DFT results

TaAsS (P2₁/c, no. 14) / GGA-PBEsol (remark: without LO-TO splitting) / highest zone-center phonon frequency: 373 cm-1
YTiMoIr₂ (I4̄m2, no. 119) / PET-OMat-S (machine-learned potential) (remark: without LO-TO splitting) / highest zone-center phonon frequency: 280 cm-1
Ta₂VN₃ (P6̄2c, no. 190) / GGA-PBEsol (remark: without LO-TO splitting) / highest zone-center phonon frequency: 765 cm-1
Ta₂Ru₃IrAl₂ (P4mm, no. 99) / MACE-MPA-0 (machine-learned potential) (remark: without LO-TO splitting) / highest zone-center phonon frequency: 346 cm-1
W2Nb (Cmcm), +1.2% biaxial strain in the (100) plane / GGA-PBEsol (remark: without LO-TO splitting) / highest zone-center phonon frequency: 251 cm-1
CuIn3P2S2 (P-4m2) / SevenNet-l3i5 (machine-learned potential) (remark: without LO-TO splitting) / highest zone-center phonon frequency: 336 cm-1
Ca10CuAg (I4/mmm), -2.4% biaxial strain in the (110) plane / GGA-PBEsol (remark: without LO-TO splitting) / highest zone-center phonon frequency: 193 cm-1
Ta₂MoIr (P4/mmm, no. 123) / r²SCAN (remark: doubtful: differences from other cells or methods may come from unequal k-meshes, smearings or other settings; without LO-TO splitting) / highest zone-center phonon frequency: 240 cm-1
rhombohedral graphite (C) (R-3m), +2.25% shear strain between [1-100] and [11-20] / rVV10 (remark: without LO-TO splitting) / highest zone-center phonon frequency: 1557 cm-1; vs lab value: unstrained C (diamond, Fd-3m): highest zone-centre phonon 1332 cm⁻¹ (single crystal, Raman)
Sn₂PbSi (P6̄m2, no. 187) / SevenNet-l3i5 (machine-learned potential) (remark: doubtful: it relaxed to a cell whose proportions differ from the given one's by over 8%; without LO-TO splitting) / highest zone-center phonon frequency: 389 cm-1
ScSnTe (P4/nmm), at 2 GPa / HSE (remark: without LO-TO splitting) / highest zone-center phonon frequency: 210 cm-1
CaScLi2Ga2 (P-3m1), +4.5% biaxial strain in the (0001) plane / BEEF-vdW (remark: doubtful: the pseudopotential, basis or grid may have caused an error; without LO-TO splitting) / highest zone-center phonon frequency: 312 cm-1
CaAu2GeS4 (I222), on the lattice of CaAg2GeS4 / HSE (remark: without LO-TO splitting) / highest zone-center phonon frequency: 389 cm-1
TiSnPtSe₆ (P312, no. 149), pressurized to 3 GPa / rVV10 (remark: without LO-TO splitting) / highest zone-center phonon frequency: 222 cm-1
Cd3Zn2Se2Te3 (R3m), +0.75% biaxial strain in the (0001) plane / GGA-PBEsol (remark: without LO-TO splitting) / highest zone-center phonon frequency: 216 cm-1
BeCdSeTe (Pmm2, no. 25), (100) biaxial strain, ε = +1% / optPBE-vdW (remark: without LO-TO splitting) / highest zone-center phonon frequency: 438 cm-1
KCuO (I4/mmm), -1.5% biaxial strain in the (001) plane / SevenNet-l3i5 (machine-learned potential) (remark: without LO-TO splitting) / highest zone-center phonon frequency: 589 cm-1
Ag₂Au₃Zn (P4/mmm, no. 123), lattice parameters set to Ag₂Pd₃Zn values / r²SCAN (remark: without LO-TO splitting) / highest zone-center phonon frequency: 209 cm-1
cubic perovskite CaNbO3 (Pm-3m) / r²SCAN (remark: without LO-TO splitting) / highest zone-center phonon frequency: 654 cm-1
ordered Cd₀.₈Zn₀.₂Se₀.₂Te₀.₈ (I4̄m2, no. 119), (001) biaxial strain, ε = -1.5% / Stillinger-Weber (force field) (remark: without LO-TO splitting) / highest zone-center phonon frequency: 264 cm-1
HfTa₂Pt₂S₁₀ (C2/m, no. 12) / rVV10 (remark: without LO-TO splitting) / highest zone-center phonon frequency: 356 cm-1
ZrNbZn (I4mm, no. 107) / HSE (remark: without LO-TO splitting) / highest zone-center phonon frequency: 206 cm-1
Sr2CN2F2 (P-3m1), +1% uniaxial strain along [1-100], other dimensions held / optB88-vdW (remark: without LO-TO splitting) / highest zone-center phonon frequency: 2064 cm-1
layered perovskite Sr₂VO₄, (100) in-plane biaxial strain of +2.4%, no out-of-plane cell relaxation / MACE-MPA-0 (machine-learned potential) (remark: without LO-TO splitting) / highest zone-center phonon frequency: 437 cm-1; vs lab value: unstrained Sr2VO4 (tetragonal K2NiF4-type, I4/mmm): highest zone-centre phonon 612 cm⁻¹ (ceramic, 13 K, infrared reflectivity)